First-principles data

formula & symmetry & case & method & volume [Å³/atom] & expt. \\
\hline
Sc4BSb2 & I4/mmm & -2% isotropic strain within the (100) plane & SevenNet-0 (machine-learned potential) & 21.2 & - \\
MoNiCu5 intermetallic & Cm & - & PBEsol & 11.8 & - \\
Ti6Fe5Al intermetallic & Immm & - & r2SCAN & 13.2 & - \\
molybdenum tantalum tin sulfide MoTaSnS6 & Cm & - & r2SCAN+rVV10 & 20.1 & - \\
Sc2OS2 & P4/nmm & - & TM & 17.1 & - \\
β-MnO2 & P42/mnm & -0.75% biaxial strain in the (001) plane & HSE06 & 9.0 & unstrained MnO2 (P42/mnm): volume 9.25 Å³/atom (diffraction) \\
gallium thallium fluoride GaTlF6 & R-3 & - & PET-MAD-S 1.6 (machine-learned potential) & 13.3 & - \\
strontium rhodium iridium germanide SrRhIrGe2 & I-4m2 & +1.5% isotropic strain within the (110) plane & PET-MAD-S 1.6 (machine-learned potential) & 19.7 & - \\
CoPdNi4 & Pm & - & r2SCAN & 11.4 & - \\
A15 AuV3 & Pm-3n & +1.5% isotropic strain within the (111) plane & PBEsol & 14.0 & unstrained AuV3 (Pm-3m): volume 15.57 Å³/atom (diffraction) \\
Fe3Co2 intermetallic & C2/c & - & r2SCAN & 9.9 & - \\
ZrIr2Si & Cmcm & -2.25% biaxial strain in the (010) plane & r2SCAN & 15.2 & - \\